DFT results

| Formula | Symmetry | System | experimental value | Method | Remark | Result |
|---|---|---|---|---|---|---|
| BaSrTi2O6 | P4mm | - | - | rigid-ion Morse (force field) | doubtful | atomic volume 12 Å^3/atom |
| tetragonal Al2Rh3Fe | P4/mmm | (001) biaxial strain, ε = -1.6% | - | rSCAN | - | density of electronic states g(E) within roughly 0.2 eV on either side of the Fermi level 0.364 states/eV per atom; spin polarization P close to the Fermi level -33.16 %; largest atomic spin magnetic moment 3.503 Bohr magnetons |
| tetragonal Ir4NbMg3 | I4_1/amd | - | - | PBEsol | - | computed Eg 0.0 eV |
| B2 RuV | - | under uniaxial strain of -1.2% in the [111] direction | unstrained RuV (Pm-3m): a = 2.99 Å (diffraction) | r2SCAN | - | unit-cell parameter a 2.982 Å; mass per unit volume 9.518 g/cm³; mean NN distance 2.555 Å; shortest center-to-vertex distance in the Ru coordination polyhedron 2.555 Å; largest Ru–ligand distance in the first coordination shell 2.592 Å; mean transverse strain ε_trans 0.399 % |
| MoZrN2 | P-6m2 | - | - | GW (G0W0 from PBE) | - | density of electronic states g(E) within roughly 0.2 eV on either side of the Fermi level 0.403 states/eV per atom |
| cubic ZnCuIrRu | F-43m | - | - | PBEsol | - | average electron speed at the Fermi level 2.247 10⁵ m/s |
| monoclinic In4SiS4 | Cc | - | - | r2SCAN | - | atomic volume 26 Å^3/atom |
| trigonal Ni2CoTa3Si3 | P3m1 | - | - | r2SCAN | - | formation enthalpy -0.1 eV/atom |
| CoNi3 | P-6m2 | +1.5% biaxial strain in the (0001) plane | unstrained CoNi3 (alloy, Fm-3m): ordered moment 1.9 μB (for Co, neutron diffuse scattering) | PBEsol | - | average electron speed at the Fermi level 2.342 10⁵ m/s; spin polarization P close to the Fermi level -77.25 %; largest atomic spin magnetic moment 1.690 Bohr magnetons; ΔE vs. the undeformed cell 6.441 meV atom⁻¹; average in-plane stress (tensile positive) 6.271 GPa |
| In3ScO6 | R-3 | - | - | r2SCAN | - | mass per unit volume 6.237 g/cm³; mean NN distance 2.112 Å; unit-cell parameter a 9.125 Å; c 10.75 Å; mean distance between the indium site and the 6 closest atoms 2.206 Å |
| tetragonal NiCuRh8 | P4/mmm | at 8 GPa | - | PBEsol | - | reflectance at 589 nm 80.93 %; refractive index at a wavelength of 589 nm 2.093; optical constant k at λ = 589 nm 5.859; refractive index at a wavelength of 193 nm 0.811; optical constant k at λ = 193 nm 2.075 |
| tetragonal SnPb4S3Se2 | I4/mmm | at 4 GPa | - | PET-OMAD-S (machine-learned potential) | - | atomic volume 25 Å^3/atom |
| monoclinic oxygen | C2/m | at 6 GPa | - | HSE06+D3(BJ) | - | computed Eg 1.5 eV |
| Nb3SbC | Cmcm | - | - | PET-OMat-S (machine-learned potential) | - | bulk modulus B 160 GPa |
| Hf2Ge | I4/mcm | +3% uniaxial strain along [110] | unstrained Hf2Ge (I4/mcm): band gap 0 eV (metallic, no gap) | r2SCAN | - | computed Eg 0.0 eV |
| cubic PbAu2 | Fm-3m | - | - | PBEsol | doubtful: the cell is unstable against strain in DFT | C11 55.55 GPa; C12 78.82 GPa; C44 -20.84 GPa |
| CdZn5 | P-62m | - | - | HSE06 | doubtful: it includes the strain energy of another functional's geometry | formation enthalpy 0.1 eV/atom |
| tetragonal TiZr4YGe4 | P4/m | - | - | PBEsol | - | formation enthalpy -0.8 eV/atom |
| orthorhombic AgMg2F5 | Cmcm | (001) biaxial strain, ε = +2% | - | r2SCAN | - | ΔE vs. the undeformed cell 4.074 meV atom⁻¹; average in-plane stress (tensile positive) 2.598 GPa |
| trigonal Cu2Ni7 | P-31m | at 12 GPa | - | HSE06 | doubtful: the cell isn't fully relaxed | atomic volume 11 Å^3/atom |
| hexagonal Al2Cu3Sr | P6/mmm | - | - | HSE06 | - | computed Eg 0.0 eV |
| cubic GaWCl6 | F-43m | - | - | PET-MAD-S 1.6 (machine-learned potential) | without LO-TO splitting | highest-frequency Γ mode without LO–TO splitting 384 cm⁻¹ |
| rhombohedral SiNH6F | R3m | - | - | rev-vdW-DF2 | - | absorption edge at α = 10 μm⁻¹ 6.443 eV; reflectance at 589 nm 5.372 %; refractive index at a wavelength of 589 nm 1.603; optical constant k at λ = 589 nm 0.000; refractive index at a wavelength of 193 nm 2.082; optical constant k at λ = 193 nm 0.145 |
| tetragonal Mg3BeS4 | I-42m | - | - | vdW-DF2 | - | formation enthalpy -1.6 eV/atom |